How well do first-principles methods describe mullite-type Al5O6(BO3)?

Volume. Calculations give 10.87 Å³/atom with r2SCAN+rVV10, 11.05 Å³/atom with the RPA on the volume (on r2SCAN's orbitals), 11.07 Å³/atom with B3LYP, 10.92 Å³/atom with r2SCAN meta-GGA and 10.91 Å³/atom with HSE06 hybrid DFT. Experiment gives 10.91 Å³/atom (diffraction).

Young's modulus. Calculations give 218 GPa with r2SCAN meta-GGA and 218 GPa with r2SCAN+rVV10. Experiment gives 214 GPa (ceramic, 99% dense).

Shear modulus. Calculations give 84 GPa with r2SCAN+rVV10 and 84 GPa with r2SCAN meta-GGA. Experiment gives 85 GPa (ceramic, 99% dense).

Lattice thermal conductivity at 300 K. Calculations give 9.5 W/(m K) with r2SCAN meta-GGA, 9.24 W/(m K) with Boltzmann equation in r2SCAN and 9.4 W/(m K) with Boltzmann equation in the hybrid HSE06. Experiment gives 4.96 W/(m K) (thermal conductivity, ceramic, 298 K, 99% dense).

Bulk modulus. Calculations give 176 GPa with r2SCAN+rVV10 and 174 GPa with r2SCAN meta-GGA. Experiment gives 148 GPa (ceramic, 99% dense).

Density. Calculations give 2.94 g/cm³ with r2SCAN meta-GGA, 2.901 g/cm³ with derived from the RPA on the volume (on r2SCAN's orbitals), 2.9 g/cm³ with B3LYP, 2.95 g/cm³ with r2SCAN+rVV10 and 2.94 g/cm³ with HSE06 hybrid DFT. Experiment gives 2.92 g/cm³ (ceramic, 99% dense).